Computed values

Q: What does HSE06 give for La₂PdNiSb₂ [P-6m2]?
A: The volume is 25 Å³/atom.

Task: estimate the r2SCAN result for K₃BAs₂ [C2/c].
Answer: volume 31 Å³/atom

Q: What does PET-OMat-S (machine-learned potential) give for Cd3Zn2STe4 [Cm]?
A: The volume is 31 Å³/atom.

Experiment gives unstrained Nb3B4 (Immm) a volume of 10.97 Å³/atom (diffraction).
Task: estimate the PET-OMat-S (machine-learned potential) result for Nb₃B₄ [Immm] (-1% biaxial strain in the (100) plane).
Answer: volume 10 Å³/atom